Computed values

At the DFT (r2SCAN) level, a (121)-oriented surface of calcium niobium oxide (Ca₂NbO₄) [#55] (remark: may be polar) shows a surface energy per unit area of 1.02 J/m2.
According to r2SCAN+rVV10, GeTe [#36] has a bulk modulus K of 26 GPa. In experiments on GeTe (R3m), the bulk modulus is 36.7 GPa (resonant ultrasound spectroscopy at room temperature).
According to DFT (r2SCAN), Li2Mn3Co3NiGe3 [Imm2] has a ρ of 7.37 g/cm³, a formation energy ΔE_cp relative to the most competing phases of 86 meV per atom, an atomisation energy per atom of 3.85 eV per atom and a N(E_F) of 0.45 per eV per atom.
At the DFT (r2SCAN) level, cadmium antimonide (CdSb₂) [#98] shows a r2SCAN electron-phonon coupling constant λ at a doping of 0.1 holes per atom of 0.90, a logarithmic average phonon frequency ω_log at 0.1 holes per atom in r2SCAN of 6.6 meV, a r2SCAN superconducting transition temperature from anisotropic theory with 0.1 holes per atom of 4.4 K and a SC transition temperature (r2SCAN, hole-doped, 0.1 h⁺/atom) of 4.3 K.
According to r2SCAN+rVV10, ordered Hg₀.₅Cd₀.₅S₂ [#14] has an atomic volume of 21.4 Å³ per atom.
At the DFT (r2SCAN) level, rubidium magnesium chloride (Rb₂MgCl₄) [#62] shows a bulk modulus K of 12 GPa.
According to DFT (r2SCAN), the (10-2) surface of Hg2As3P [P21] has a surface energy per unit area of 0.26 J/m2.
At the r2SCAN+rVV10, an upper bound level, Sn5P12S5 [P21] shows an E_nonpolar − E_polar of 9.2 meV per atom and a ferroelectric switching barrier of 21.2 meV per atom.